DFT results

According to PET-OMat-S (machine-learned potential), RhCo [Pm-3m] has a ΔE (vs. P-6m2 phase) of 126.2 meV/atom.
At the PET-OMAD-S (machine-learned potential) level, ordered InP0.25As0.75 [P-43m] (+0.8% strain applied along the [111] axis) shows a lowest zone-center optical phonon frequency (negative if imaginary) of 51.94 1/cm.
At the rev-vdW-DF2 level, GeZnO2 [P4mm] (external pressure of 6 GPa) shows a mean atomic volume of 12.7 Å³/atom.
According to PBE, Fe2PtNi9 [P4/mmm] has an E_f of -0.08 eV atom⁻¹.
According to PBE, Pb2HfTiO6 [Amm2] (remark: doubtful: it includes the strain energy of another functional's geometry) has an E_f of -2.41 eV atom⁻¹.
According to r2SCAN, Sr2InTaO6 [I4/m] has a conduction-band effective mass of 0.62 m₀.
At the r2SCAN level, cubic perovskite cesium calcium tribromide shows a mean atomic volume of 37.2 Å³/atom.
At the HSE06@PBE level, InGaS3 [R32] shows a calculated E_gap of 1.33 eV. In the lab, InGaS3 (P61) shows a band gap of 2.73 eV (imaging spectroscopic ellipsometry).
According to MACE-MPA-0+D3(BJ) (machine-learned potential), CuBiAsCl [R3m] has a lowest zone-center optical phonon frequency (negative if imaginary) of 17.91 1/cm.
At the r2SCAN+D3(BJ) level, ordered Hg0.5Zn0.5S0.75Se0.25 [P3m1] (remark: doubtful: it includes the strain energy of another functional's geometry) shows an E_f of -0.60 eV atom⁻¹.
At the GFN1-xTB (tight binding) level, a 2D sheet of zirconium disulphide (in-plane strain: -0.75%, biaxial) shows a strain-induced change in total energy of 0.955 meV/atom and an average in-plane stress (tensile positive) of -0.501 N/m.
According to PET-MAD-S 1.6 (machine-learned potential), PtZnSeTe [P4/mmm] (+2.4% uniaxial strain along [110]) has a mean atomic volume of 20.8 Å³/atom.
At the PBEsol level, MnGe [P213] (on the lattice of RuGe) shows a largest local magnetic moment (spin contribution) of 2.212 Bohr magnetons. Experimentally, unstrained MnGe (B20 cubic, P213) has an ordered moment of 1.83 μB (for Mn, 10 K, neutron powder diffraction).
According to r2SCAN, MoIr2Si6 [P-3m1] (external pressure of 5 GPa) has a mean density of states in a window of roughly ±0.2 eV centred on E_F of 0.301 states/eV per atom.
At the PET-OMat-S (machine-learned potential) level, GeSi3C3Sn [Cm] (+1% (100) biaxial strain) shows a mean atomic volume of 14.3 Å³/atom.
At the LDA level, LaIr3Si2 [P6/mmm] (at 7.5 GPa) shows a mean density of states in a window of roughly ±0.2 eV centred on E_F of 0.240 states/eV per atom.
At the PBE level, MgCd2Zn2O5 [C2/m] (-2.25% uniaxial strain along [100]) (remark: doubtful) shows a directionally averaged hole effective mass (harmonic mean) of 1.436 m₀.
According to MACE-MPA-0 (machine-learned potential), rammelsbergite (nickel diarsenide) [Pnnm] (+2.4% (001) biaxial strain) has a mean atomic volume of 16.8 Å³/atom. In experiments on unstrained NiAs2 (Pnnm), the volume is 16.29 Å³/atom (diffraction).
According to LDA, ordered In0.25Ga0.75N [Cm] (+0.5% (100) biaxial strain) has a conduction-band effective mass of 0.10 m₀.
According to PBEsol, BaAg2O2 [I41/amd] (+0.5% biaxial strain in the (110) plane) has a length of lattice vector a of 5.813 Å, a c of 10.82 Å, a mass per unit volume of 6.995 g/cc, a ⟨d_NN⟩ of 2.167 Å, a shortest Ag nearest-neighbour distance of 2.058 Å and a d_max from Ag to its first coordination shell of 2.058 Å.
According to AM05, ordered Ge0.1875Si0.8125 [Cm] (-1% strain applied along the [100] axis) (remark: doubtful) has a conduction-band effective mass of 0.28 m₀.
At the HSE06+D3(BJ) level, wurtzite gallium mononitride shows a calculated E_gap of 3.24 eV. In experiments on it, the band gap is 3.4 eV (wurtzite, at Γ).
According to HSE06, B1 muriate of potash (external pressure of 2 GPa) has a calculated min. direct gap of 6.779 eV. Measurements on KCl (NaCl type, Fm-3m) at ambient pressure find a band gap of 8.5 eV.
According to PBE, bismuth(I) iodide [Fm-3m] (remark: doubtful: it includes the strain energy of another functional's geometry) has a ΔE (vs. C2/m phase) of 568.3 meV/atom.